| compound | symmetry | case | measured | theory | remark | result |
|---|---|---|---|---|---|---|
| Se | C2/m | - | Se (P21/c): volume 30.13 Å³/atom (diffraction) | PBE | - | volume 23.1 Å³ per atom |
| yuanjiangite (AuSn) | - | applied [0001]–[11-20] shear of +3% | - | PET-OMat-S (machine-learned potential) | without LO-TO splitting | top optical phonon 153 cm⁻¹ |
| MgMn4S6 | R-3 | -3.6% biaxial strain in the (0001) plane | - | r2SCAN | - | theoretical band gap 0.00 eV |
| monoclinic Li₃Cd₂VO₆ | C2/m | - | - | r2SCAN | - | largest spin moment on one atom 0.000 μB |
| alpha-Zn3P2 | P42/nmc | +1% biaxial strain in the (100) plane | unstrained Zn3P2 (P42/nmc): band gap 1.5 eV (300 K, direct) | LDA | - | theoretical band gap 0.25 eV |
| trigonal WCoNiSi₆ | P3m1 | under 2.5 GPa pressure | - | RPBE | - | density of states within about 0.2 eV of the Fermi level 0.274 states/eV per atom |
| VS₂ (vanadium disulfide) | - | 2D sheet, uniaxially strained in-plane by +3%, normal to a shortest lattice vector | - | PBE | - | density of states within about 0.2 eV of the Fermi level 0.380 states/eV per atom; spin polarisation near the Fermi level -15.79 %; largest spin moment on one atom 0.786 μB |
| tetragonal ordered Sn₀.₁Si₀.₉ | I-4m2 | uniaxially strained by +1% along [001] | - | GFN1-xTB (tight binding) | without LO-TO splitting | top optical phonon 454 cm⁻¹ |
| tetragonal Lu₂TiAlO₆ | I4/m | - | - | PBEsol | - | energy of formation -3.13 eV per atom |
| orthorhombic NiNbO₄ | Immm | with the lattice vectors of FeNbO₄ | - | PBEsol | - | density of states within about 0.4 eV of the Fermi level 0.457 states/eV per atom; largest spin moment on one atom 0.631 μB |
| monoclinic WTi₃O₈ | C2/m | +1.5% (010) biaxial strain | - | LDA | - | density of states within about 0.4 eV of the Fermi level 0.460 states/eV per atom; largest spin moment on one atom 0.000 μB |
| trigonal BAlAs₂ | P3m1 | - | - | PBE | - | energy of formation 0.00 eV per atom |